We ran PBE+U on BiMnF<sub>6</sub> [Cmme, #67] and found that its largest spin moment on one atom is 3.870 μB. We ran PBE on Mg<sub>4</sub>SSe<sub>3</sub> [Pm, #6] and found that its computed band gap is 2.81 eV. When β-Mg3As2 [P-3m1] (+2% biaxial strain in the (10-10) plane, other dimensions held) is calculated with PBE, the computed band gap is 0.82 eV. Experimentally, unstrained Mg3As2 (cubic, Ia-3) has a band gap of 2.6 eV. We ran r2SCAN on In<sub>6</sub>As<sub>5</sub>Sb [Pm, #6] (remark: doubtful: the k-mesh, or the interpolation on it, may be too coarse) and found that its mean distance to the nearest neighbour is 2.656 Å, its shortest distance from In to its first shell of neighbours is 2.626 Å and its longest distance from In to its first shell of neighbours is 2.806 Å. When SnGe [R-3m, #166] (+3% equibiaxial strain in (0001)) is calculated with GFN1-xTB (tight binding), the volume is 29.6 Å³ per atom. We ran PBE on GeSi<sub>3</sub> [P2/m, #10] ([100] axis strained uniaxially by -1%) (remark: doubtful: the gap is so narrow that the bands may be inverted) and found that its hole mass (harmonic mean over directions) is 0.206 m_e. When C [Fmmm, #69] ([100] axis strained uniaxially by +1%) is calculated with GFN1-xTB (tight binding), the lowest optical phonon at the zone centre (negative if imaginary) is 767.8 cm⁻¹. When SnReS<sub>3</sub>Se [P3m1, #156] ([0001] axis strained uniaxially by -1.2%) is calculated with optB86b-vdW, the density of states within about 0.2 eV of the Fermi level is 0.486 states/eV per atom. When tetragonal TaRu (-1% equibiaxial strain in (001)) is calculated with PBE, the lattice constant a is 3.029 Å, the lattice constant c is 3.464 Å, the density is 14.74 g/cm³, the mean distance to the nearest neighbour is 2.754 Å, the shortest distance from Ta to its first shell of neighbours is 2.754 Å and the longest distance from Ta to its first shell of neighbours is 3.464 Å. As measured, unstrained TaRu (L1_0, P4/mmm) has a density of 14.83 g/cm³. As measured, unstrained TaRu (P4/mmm) has a = 3.02, c = 3.37 Å (diffraction). We ran GW (G0W0@PBEsol) on InGa<sub>2</sub>AlO<sub>6</sub> [R3, #146] and found that its computed smallest direct gap is 4.685 eV. We ran PBEsol on Ge<sub>2</sub>SiC [Cm, #8] and found that its density of states within about 0.2 eV of the Fermi level is 0.083 states/eV per atom. When Cs<sub>2</sub>GeCl<sub>6</sub> [Fm-3m, #225] (-1.5% equibiaxial strain in (001)) is calculated with PBEsol, the energy relative to the unstrained cell is 1.018 meV/atom and the mean in-plane stress, positive in tension is -0.307 GPa. We ran GFN1-xTB (tight binding) on diamond-cubic Si [Fd-3m, #227] (pressurized to 8 GPa) and found that its shear modulus (Hill average) is 47.49 GPa, its Young's modulus (Hill average) is 126.8 GPa, its elastic constant C11 is 173.2 GPa, its elastic constant C12 is 106.3 GPa and its elastic constant C44 is 60.06 GPa. When Si (Fd-3m) at ambient pressure is measured, the shear modulus is 64.5 GPa and the Young's modulus is 165 GPa (single crystal, whisker). When Si (cubic, Fd-3m) at ambient pressure is measured, the C11 is 165.7 GPa (single crystal) and the C44 is 79.6 GPa (single crystal, 298 K). When Si (diamond, Fd-3m) at ambient pressure is measured, the C12 is 63.94 GPa (single crystal). We ran PET-MAD-S 1.6 (machine-learned potential) on MgSnN<sub>2</sub> [R3m, #160] and found that its lowest optical phonon at the zone centre (negative if imaginary) is 136.2 cm⁻¹. When Sc<sub>4</sub>InN<sub>5</sub> [R-3m, #166] is calculated with r2SCAN, the hole mass (harmonic mean over directions) is 0.400 m_e. When W<sub>2</sub>Mo [Fmmm, #69] ([010] axis strained uniaxially by -0.75%) is calculated with SCAN, the density of states within about 0.2 eV of the Fermi level is 0.451 states/eV per atom and the mean Fermi velocity is 8.205 10⁵ m/s.